Simulation summary

compound, symmetry, system, theory, remark, result, experimental value
Ga2Al3O8, "C2/m, monoclinic", "(100) surface, thickness t = 13.5 Å", DFT-r2SCAN, -, calculated VBM–CBM gap 0.00 eV, -
Hf5Zn3, "P4/mmm, tetragonal", -, MACE-MPA-0 (machine-learned potential), -, C44 88.99 GPa; ν (Hill average) 0.327; isotropic aggregate VP 3.824 km/s; aggregate shear-wave velocity VS 1.939 km/s; θD from the mean sound velocity 241.2 K, -
BaOsF6, R-3, "(11-20) surface, 7.5 Å film", DFT-HSE06, -, ionization potential (IP) 6.70 eV, -
Ru2Co3Ni2, Cm, "(010) surface, 7.1 Å film", DFT-HSE06, -, net spin moment 1.64 μ_B/atom, -
ordered Sn0.0625Ge0.75Si0.1875, "P3m1, trigonal", "Al substituting for Si (site 2 of 3), 1/9 substitution", DFT-HSE06, -, ΔE_sub 0.30 eV, -
Zr4InC2S, P-6m2, "(11-20) surface, 8.4 Å film", HISS, -, WF 3.03 eV, -
ScNiC2, "P4/nmm, tetragonal", "(100) surface, thickness t = 10.0 Å", r2SCAN+rVV10, -, surface energy per unit area 2.48 J/m^2, -
vacancy-ordered double perovskite cesium tellurium bromide, -, "(111) surface, thickness t = 18.8 Å", DFT-r2SCAN, -, calculated VBM–CBM gap 2.34 eV, "bulk Cs2TeBr6 (Fm-3m): optical gap 1.9 eV (powder, absorption edge)"
Sr3AsSb, "Pmmn, orthorhombic", "(100) surface, thickness t = 9.5 Å", DFT-PBEsol, -, ionization potential (IP) 3.11 eV, -
ordered LiTe0.5S1.5, "P21/c, monoclinic", -, DFT-PBEsol, -, shortest interatomic distance 2.371 angstrom, -
beta-molybdenum digermanide, -, "Ta substituting for Ge, 1/18 substitution", DFT-r2SCAN, -, density of states N(E) averaged over approximately EF ± 0.4 eV 0.252 states/eV per atom, -
MgCu2SiS2TeSe, Cm, -, optPBE-vdW, doubtful, directionally averaged hole effective mass (harmonic mean) 0.623 m0, -
Au2SnSb, "R3m, rhombohedral", "(11-20) surface, thickness t = 6.2 Å", DFT-PBEsol, -, average nearest-neighbor distance ⟨dNN⟩ 2.735 angstrom; film thickness t from the outermost nuclear positions 4.731 angstrom; shortest interatomic distance 2.712 angstrom, -
Pt3In8Ga, "Pm-3m, cubic", "(111) surface, thickness t = 7.4 Å", DFT-HSE06, doubtful: it includes the strain energy of another functional's geometry, surface energy per unit area 0.73 J/m^2, -
Cs2NaCrF6, Fm-3m, "neutral Cr vacancy, 40-atom cell", PBEsol+DMFT, -, largest screened d-shell local moment in the paramagnetic phase 2.889 μB; largest equal-time local magnetic moment of any d shell 3.029 μB, -
TaWMo2, "P4/mmm, tetragonal", "(110) surface, thickness t = 9.0 Å", DFT-HSE06, -, calculated VBM–CBM gap 0.00 eV, -